Benchmark for Cs2MgH4 (I4/mmm)

Lattice constant c: calculated: HSE06 14.96 Å; PBEsol 14.59 Å; r2SCAN 14.85 Å | experiment: 14.76 Å (X-ray and neutron powder diffraction at ambient conditions)
Lattice constant a: calculated: r2SCAN 4.293 Å; HSE06 4.301 Å; PBEsol 4.231 Å | experiment: 4.326 Å (X-ray and neutron powder diffraction at ambient conditions)